{"formula": "In4GaAs4Sb", "sg": "Cm", "xc": "HSE06 hybrid DFT", "theoretical E_g^dir [eV]": 0.245}
{"formula": "HgS", "sg": "Pmn21", "xc": "MVS", "theoretical E_g^dir [eV]": 1.438, "expt.": "HgS (P3221): band gap = 2.0 eV"}
{"formula": "calcium hexafluorotitanate", "sg": "C2/m", "case": "(100) surface plane, 8.2 Å film", "xc": "HSE06 hybrid DFT", "theoretical E_g^dir [eV]": 7.116}
{"formula": "BaZnTiSe4", "case": "(100) film, about 12 Å thick (on the ordered crystal's own axes), with S for the outermost Se", "xc": "HISS", "theoretical E_g^dir [eV]": 3.357}
{"formula": "yttrium scandate", "sg": "Pnma", "case": "(001) surface plane, 10.8 Å film", "xc": "HSE12", "theoretical E_g^dir [eV]": 5.416}
{"formula": "BaNCOI", "sg": "Pnma", "case": "(001) surface plane, 11.8 Å film", "xc": "r2SCAN meta-GGA", "theoretical E_g^dir [eV]": 4.683}
{"formula": "ceria (CeO2)", "xc": "r2SCAN+D4", "theoretical E_g^dir [eV]": 2.319, "expt.": "smallest direct gap = 3.27 eV (cubic fluorite, powder, UV-vis absorption)"}
{"formula": "Cd2HgS2Te", "sg": "I-4m2", "case": "(100) surface, 6.5 Å film", "xc": "sX-LDA", "theoretical E_g^dir [eV]": 1.316}
{"formula": "SrCaHgAs2", "sg": "Cmc21", "xc": "PBEsol+D3", "theoretical E_g^dir [eV]": 0.210}
{"formula": "CaHgO2", "sg": "R-3m", "case": "(11-20) surface plane, 3.6 Å film", "xc": "r2SCAN meta-GGA", "theoretical E_g^dir [eV]": 3.460}
{"formula": "Cd5SSe4", "sg": "I-4m2", "xc": "HSE06 hybrid DFT", "theoretical E_g^dir [eV]": 1.553}
{"formula": "Mg3BN3", "sg": "P63/m", "xc": "MVS", "theoretical E_g^dir [eV]": 3.285}
{"formula": "ScTe4", "sg": "P4/mcc", "case": "(100) surface plane, 12.6 Å film", "xc": "HSE06 hybrid DFT", "theoretical E_g^dir [eV]": 1.035}
{"formula": "Zn5SSe2Te2", "sg": "I-4m2", "xc": "HISS+SOC", "theoretical E_g^dir [eV]": 2.087}
{"formula": "YGaI4", "sg": "C2/m", "case": "sheet, 1 layer", "xc": "HSE06 hybrid DFT", "theoretical E_g^dir [eV]": 2.158, "m_h* (harmonic average over directions) [m_0]": 0.617}
{"formula": "KSnFI2", "sg": "P2_1/m", "case": "sheet, 2 layers", "xc": "HSE06+D3", "theoretical E_g^dir [eV]": 3.458}
{"formula": "potassium hexafluoroarsenate", "sg": "C2/m", "case": "(001) surface plane, 16.8 Å film", "xc": "r2SCAN+rVV10", "theoretical E_g^dir [eV]": 6.705}
{"formula": "Cd4ZnS4Se", "sg": "R3m", "case": "(11-20) surface plane, 6.1 Å film", "xc": "HSE06 hybrid DFT", "theoretical E_g^dir [eV]": 2.716}
{"formula": "KLuO2", "sg": "R-3m", "case": "(11-20) surface plane, 10.1 Å film", "xc": "r2SCAN meta-GGA", "theoretical E_g^dir [eV]": 2.646}
{"formula": "LiCl2", "sg": "P-1", "xc": "WC", "theoretical E_g^dir [eV]": 2.586}
{"formula": "HgTeSe2", "sg": "C2/m", "case": "sheet, 2 layers", "xc": "GW (G0W0 from r2SCAN)", "theoretical E_g^dir [eV]": 1.777}
{"formula": "Tl2ZnSnSe4", "sg": "I-42m", "case": "(100) surface plane, 12.0 Å film", "xc": "HSE06 hybrid DFT", "theoretical E_g^dir [eV]": 1.351}
{"formula": "BeZnTe2", "sg": "Pmc2_1", "case": "(010) surface plane, 7.1 Å film", "xc": "HSE03", "theoretical E_g^dir [eV]": 2.738}
{"formula": "CuSe2Cl", "sg": "P2_1/c", "xc": "r2SCAN+D3(BJ)-ATM", "theoretical E_g^dir [eV]": 0.856, "expt.": "optical gap = 1.6 eV (single crystal, 298 K, spectral reflectance)"}
{"formula": "In5Ga3Te2Se6", "sg": "Cm", "case": "sheet, 1 layer", "xc": "r2SCAN+D3(BJ)", "theoretical E_g^dir [eV]": 2.047}
{"formula": "ScBiO3", "sg": "Pnma", "case": "(100) surface plane, 11.7 Å film", "xc": "HSE06 hybrid DFT", "theoretical E_g^dir [eV]": 3.601}
{"formula": "SrH4N2", "sg": "I4_1/amd", "case": "(110) surface plane, 5.8 Å film", "xc": "HSE06 hybrid DFT", "theoretical E_g^dir [eV]": 3.564}
{"formula": "As2SSe2", "sg": "R-3m", "case": "sheet, 3 layers", "xc": "DFT-LDA", "theoretical E_g^dir [eV]": 0.619}
{"formula": "YHOSe", "sg": "P2_1/m", "case": "(010) surface plane, 11.8 Å film", "xc": "HSE06 hybrid DFT", "theoretical E_g^dir [eV]": 3.486}
{"formula": "AlGeTe3", "sg": "P-31m", "case": "sheet, 2 layers", "xc": "HISS", "theoretical E_g^dir [eV]": 2.203, "m_h* (harmonic average over directions) [m_0]": 0.237}
{"formula": "Nb2Sn3S7Se3", "sg": "Cm", "xc": "HSE06+D3(BJ)", "theoretical E_g^dir [eV]": 0.471}
{"formula": "Li6S2Se", "sg": "I4/mmm", "case": "(101) surface plane, 7.9 Å film", "xc": "r2SCAN meta-GGA", "theoretical E_g^dir [eV]": 3.986}